First-principles data

With PBE, we obtain for orthorhombic In2YN3 in Immm a shear modulus (Hill average) of 87.56 GPa and a Young's modulus (Hill average) of 221.1 GPa. Calculations on niningerite (magnesium sulfide) with r2SCAN yield a shear modulus (Hill average) of 58.45 GPa, a Young's modulus (Hill average) of 142.8 GPa, an elastic constant C11 of 158.2 GPa, an elastic constant C12 of 49.09 GPa and an elastic constant C44 of 61.20 GPa. Calculations on Ba2TiSiO6 in Fm-3m with r2SCAN+D3(BJ) yield a shear modulus (Hill average) of 130.5 GPa, a Young's modulus (Hill average) of 321.3 GPa, an elastic constant C11 of 311.4 GPa, an elastic constant C12 of 143.1 GPa and an elastic constant C44 of 175.2 GPa. Calculations on Ga3P2As in Imm2 with GFN1-xTB (tight binding) yield a shear modulus (Hill average) of 35.93 GPa, a Young's modulus (Hill average) of 90.99 GPa, a Poisson's ratio (Hill average) of 0.266, a Vickers hardness (empirical estimate) of 5.425 GPa, a longitudinal speed of sound in a polycrystal of 5.197 km/s and a transverse speed of sound in a polycrystal of 2.933 km/s. With PET-MAD-S 1.6+D3(BJ) (machine-learned potential), we obtain for monoclinic ScB7N8 in Cm a shear modulus (Hill average) of 81.15 GPa, a Young's modulus (Hill average) of 206.2 GPa and a Poisson's ratio (Hill average) of 0.271. Calculations on monoclinic Mo3NbN4 in P2/m with PET-OMat-S (machine-learned potential) yield a shear modulus (Hill average) of 204.6 GPa, a Young's modulus (Hill average) of 509.1 GPa, a Poisson's ratio (Hill average) of 0.244, a longitudinal speed of sound in a polycrystal of 8.286 km/s, a transverse speed of sound in a polycrystal of 4.819 km/s and an elastic Debye temperature of 731.8 K. Calculations on monoclinic H2CdSiO4 in Pm with MACE-MPA-0 (machine-learned potential) yield a shear modulus (Hill average) of 64.33 GPa, a Young's modulus (Hill average) of 164.8 GPa, a Poisson's ratio (Hill average) of 0.281, a longitudinal speed of sound in a polycrystal of 6.514 km/s, a transverse speed of sound in a polycrystal of 3.596 km/s and an elastic Debye temperature of 581.9 K. In the lab, TaB2 (P6/mmm) shows a shear modulus of 228 GPa (powder) and a Young's modulus of 551 GPa. With MACE-MPA-0 (machine-learned potential), we obtain for TaB2 in P63/mmc a shear modulus (Hill average) of 236.4 GPa, a Young's modulus (Hill average) of 575.0 GPa, an elastic constant C11 of 607.0 GPa, an elastic constant C12 of 149.4 GPa, an elastic constant C13 of 200.1 GPa and an elastic constant C33 of 753.2 GPa.